Calculated properties

[SevenNet-0 (machine-learned potential)] Cd3MgSSe3 (P3m1, #156), -1.5% biaxial strain in the (0001) plane: mean atomic volume = 27.8 Å³ per atom
[HISS] Mo4W3Nb2 (P-3m1, #164): density of electronic states g(E) within roughly 0.2 eV on either side of the Fermi level = 0.280 states/eV per atom
[WC] SnBa2O2Se2 (P21/m, #11) (remark: doubtful: it includes the strain energy of another functional's geometry): ΔH_f = -1.84 eV/atom
[DFT-r2SCAN] WSnCu6S8 (F-43m, #216): electron effective mass = 0.21 m₀
[vdW-DF-C09] Sc2InSe (R-3m), +3% uniaxial strain along [11-20]: density of electronic states g(E) within roughly 0.2 eV on either side of the Fermi level = 0.561 states/eV per atom, ⟨v_F⟩ = 3.803 10⁵ m/s
[N12] GaIn5Sb5As (P3m1, #156), -0.75% biaxial strain in the (0001) plane: mean atomic volume = 32.3 Å³ per atom
[DFT-r2SCAN] Ni4Fe5Si3 (C2/m, #12) (remark: doubtful: it includes the strain energy of another functional's geometry): E_rel (reference: Imm2 ordering, 67% unlike pairs) = 76.17 meV/atom
[PET-MAD-S 1.6 (machine-learned potential)] AlGa2AsSe3 (Cm, #8): lowest zone-center optical phonon frequency (negative if imaginary) = 51.90 cm-1
[DFT-r2SCAN] magnesium antimonate (P-31m, #162): mean atomic volume = 11.6 Å³ per atom [lab value: MgSb2O6 (P42/mnm): volume = 10.97 Å³/atom (diffraction)]
[DFT-HSE06] Bi2Sr2O2Se3 (C2/m, #12): calculated VBM–CBM gap = 1.75 eV
[DFT-PBEsol] chalcopyrite magnesium silicon nitride (I-42d, #122), +1.2% biaxial strain in the (001) plane (remark: without LO-TO splitting): maximum zone-center phonon frequency (no LO-TO splitting) = 862 cm-1 [lab value: unstrained MgSiN2 (wurtzite-derived orthorhombic, Pna21): highest zone-centre phonon = 1026 cm⁻¹ (powder, Raman)]
[MACE-MPA-0 (machine-learned potential)] RuNbK2O6 (Fm-3m, #225): ΔH_f = -1.96 eV/atom
[rVV10] C6H4Br2O2S (Pc, #7), -2% biaxial strain in the (001) plane: mean atomic volume = 12.9 Å³ per atom
[DFT-r2SCAN] SnKCs2OF5 (I4mm, #107), -0.8% uniaxial strain along [110]: total energy per atom referenced to zero strain = 0.380 meV/atom, uniaxial stress (+ tensile, − compressive) = -0.548 GPa
[DFT-r2SCAN] Ag4Pd4Mg (I4/mmm, #139), -3% biaxial strain in the (110) plane: calculated VBM–CBM gap = 0.00 eV
[optB88-vdW] IrCaSr2S6 (P21/c, #14): density of electronic states g(E) within roughly 0.4 eV on either side of the Fermi level = 0.640 states/eV per atom
[DFT (LDA)] C4H4FN3O (P21/c, #14), at 4 GPa: calculated VBM–CBM gap = 2.94 eV
[PET-OMat-S (machine-learned potential)] Ir10TiTa (Pmmm, #47), +2% biaxial strain in the (001) plane: total energy per atom referenced to zero strain = 17.91 meV/atom, average in-plane normal stress (+ tensile, − compressive) = 9.336 GPa
[HSE06+BSE] xenon (P63/mmc, #194), -3.6% biaxial strain in the (0001) plane: lowest direct exciton binding energy = 1.377 eV, optical gap (lowest bright exciton) = 5.969 eV, RI at 589 nm (incl. excitons) = 1.604 [lab value: unstrained Xe (solid, Fm-3m): exciton binding energy = 1 eV (Frenkel exciton, gap minus lowest exciton energy), refractive index = 1.443 (at 546.1 nm, solid at the triple point)]
[DD-r2SCANH] UNa2F8 (I4/mmm, #139), +2.4% biaxial strain in the (001) plane: calculated VBM–CBM gap = 8.37 eV
[DFT-HSE06] Ga4La5 (C2/m, #12): calculated VBM–CBM gap = 0.00 eV
[DFT-r2SCAN] In3KAs2Se2 (P-4m2, #115): ΔH_f = -0.69 eV/atom
[SevenNet-l3i5 (machine-learned potential)] Al3MnSr (Pm-3m, #221): Hill-averaged shear modulus G_H = 23.10 GPa, VRH Young's modulus = 62.86 GPa, elastic stiffness c11 = 179.9 GPa, elastic stiffness c12 = 22.94 GPa, elastic stiffness c44 = 6.80 GPa, maximum zone-centre vibrational frequency of the computational cell = 389.3 cm-1
[rev-vdW-DF2] HfSTe (Aem2, #39), +4.5% shear strain between [001] and [010]: calculated VBM–CBM gap = 0.00 eV